MnAgO2 (C2/m, no. 12) / HSE06 hybrid DFT (remark: not the ground state) / calculated band gap: 1.90 eV [experiment: band gap = 1.43 eV (powder, indirect optical transition)]